HgFeC4N4S4 (space group I-4, no. 82) / DFT (PBEsol) / length of lattice vector a: 11.08 angstrom / unit-cell edge length c: 4.720 angstrom
Ti2Sn (space group P63/mmc), Y substituting for Sn, 1 in 12 / r2SCAN meta-GGA (remark: doubtful: the average over energy may be far from the value at the Fermi level itself, and can even change the other way) / DOS within ~0.4 eV of EF: 0.868 states/eV per atom
PdGaF6 (space group P-1, no. 2), neutral fluorine monovacancy (site 2 of 3), 32-atom cell, from the pure elements / r²SCAN+D3(BJ) / formation energy: 2.59 eV
Ta2W3S9Se (space group R3m, no. 160), neutral tungsten monovacancy (site 3 of 3), 45-atom cell, from the pure elements / r²SCAN+rVV10 / formation energy: 5.63 eV
Sc3IrGa3 (space group C2/m, no. 12), neutral gallium monovacancy (next to 1 Ga, 1 Ir and 7 Sc), 42-atom cell, from the pure elements / r2SCAN meta-GGA / formation energy: 1.59 eV
RhCo2Al3 (space group P4/mmm, no. 123), (110) face, 6.1 Å film / DFT (PBEsol) / γ_surf: 2.31 J/m2
Be3ZnCd2Se3Te3 (space group P31m, no. 157), (10-10) face, 18.3 Å film / HSE06 hybrid DFT / electron affinity: 3.32 eV
Pb2SnS2Se (space group P-3m1) / DFT (PBEsol) / cell volume per atom: 25.9 A^3/atom
Co2AlSi2 (space group P-3m1, no. 164), rhenium at the cobalt position, 1 in 12 / r²SCAN+SOC / DOS within ~0.4 eV of EF: 0.386 states/eV per atom
HfZrTi2N4 (space group P4mm, no. 99), (110) face, 4.4 Å film / r2SCAN meta-GGA / average nearest-neighbor distance ⟨dNN⟩: 2.093 angstrom / film thickness (nucleus to nucleus): 2.365 angstrom / smallest interatomic separation: 2.012 angstrom
InGa4BAs6 (space group P-4m2, no. 115), aluminum at the indium position, 1 in 4 / r2SCAN meta-GGA / substitutional energy: -0.73 eV
MgCdZn2Te4 (space group Amm2, no. 38) / HSE06 hybrid DFT / calculated widest band gap in the vicinity of the Fermi level: 2.059 eV / calculated energy of the lowest unoccupied state relative to the highest occupied state: 2.059 eV
Sc2InAlN4 (space group P4/mmm, no. 123), (110) face, 4.4 Å film / HSE06 hybrid DFT / ionization energy: 4.39 eV
ordered ZnSe0.5Te0.5 (space group Cm, no. 8), neutral interstitial lithium atom, 36-atom cell, from the pure elements / r2SCAN meta-GGA (remark: doubtful: it includes the strain energy of another functional's geometry) / formation energy: 0.47 eV
rhombohedral chromic chloride (space group R-3, no. 148), isolated sheet, 2 layers / HSE06 hybrid DFT / calculated band gap: 3.93 eV [lab value: CrCl3 (2D monolayer of edge-sharing CrCl6 octahedra, R-3): band gap 2.68 eV (monolayer, film, 4.3 K, scanning tunnelling spectroscopy)]
BaAlSnH (space group P3m1, no. 156), (11-20) face, 9.1 Å film / HSE06 hybrid DFT / γ_surf: 0.76 J/m2
Sb4Te4Se3S (space group P1, no. 1) / DFT (PBEsol) / bulk modulus K: 22 GPa
PtPd3Au2 (space group P4/mmm, no. 123), (110) face, 11.9 Å film / r2SCAN meta-GGA / γ_surf: 1.57 J/m2
LiLa2FeO6 (space group R-3, no. 148), barium at the lanthanum position, 1 in 8 / r2SCAN meta-GGA (remark: not the ground state) / total spin moment ms of the cell: 13 μB / maximum spin magnetic moment on a single atom: 2.430 μB
TiV (space group P4/nmm) / HSE03 / DOS within ~0.4 eV of EF: 1.107 states/eV per atom
Mn2CoAl (space group F-43m), W substituting for Co, 25% W / r2SCAN meta-GGA (remark: doubtful) / total spin moment ms of the cell: 29 μB / maximum spin magnetic moment on a single atom: 3.704 μB
Cu4In4SeS7 (space group Imm2) / r2SCAN meta-GGA / median optical excitation energy: 4.496 eV / ΔE_mix vs. P-4m2 CuInS2 and P-4m2 CuInSe2: 3.329 meV/atom
Nb2MoGe6 (space group C222, no. 21), (001) face, 20.1 Å film / OFR2 / DOS within ~0.2 eV of EF: 0.524 states/eV per atom
SnGe3SeTe3 (space group R3m), neutral Te vacancy (next to 6 Ge), 32-atom cell / HSE06 hybrid DFT / calculated widest band gap in the vicinity of the Fermi level: 0.633 eV / calculated energy of the lowest unoccupied state relative to the highest occupied state: 0.633 eV
PbSO (space group P213) / DFT (PBEsol) / formation energy from the elements: -0.36 eV/atom
zinc monoselenide (ZnSe) (space group P4/nmm, no. 129) / r²SCAN+rVV10 / bulk modulus K: 27 GPa [lab value: ZnSe (zincblende, F-43m): bulk modulus 62.4 GPa]
TaRh (space group P4/mmm, no. 123), (101) face, 9.1 Å film / r2SCAN meta-GGA (remark: doubtful: the cells may differ in a second way, such as a distortion that only some of them made, so their differences needn't come from the stated change) / DOS within ~0.2 eV of EF: 0.832 states/eV per atom
InSbS4 (space group P2/m), sheet, 1 layer / DFT-LDA / ionization energy: 6.50 eV
Na2HfI6, neutral sodium monovacancy in a sheet, 36-atom cell / optB88-vdW / work function φ: 6.51 eV
Sb6S2Te7 (space group C2/m, no. 12), (110) face, 8.2 Å film / r2SCAN meta-GGA / electron affinity: 4.45 eV
Ca2NiCu (space group R3m, no. 160), (11-20) face, 4.0 Å film / r2SCAN meta-GGA / average nearest-neighbor distance ⟨dNN⟩: 2.498 angstrom / film thickness (nucleus to nucleus): 2.508 angstrom / smallest interatomic separation: 2.270 angstrom
Ta6W5Al (space group C2/m, no. 12), rhenium at the tungsten position (site 3 of 3), 1 in 10 / MS0 / DOS within ~0.4 eV of EF: 0.592 states/eV per atom